Crystal; Space group; System; Functional; Atomic volume [Å³/atom]; experiment
MgZn2O3; I-4m2; -2.25% biaxial strain in the (110) plane; PBEsol+D3; 12; -
antifluorite dilithium telluride; -; -0.5% biaxial strain in the (001) plane; r2SCAN+D3(BJ); 22; unstrained Li2Te (Fm-3m): volume 22.93 Å³/atom (diffraction)